We ran r²SCAN+U on alpha-NaVO3 (C2/c) and found that its calculated minimum direct band gap is 3.68 eV. In the lab, it shows a band gap of 3.1 eV (powder, 295 K, diffuse reflectance).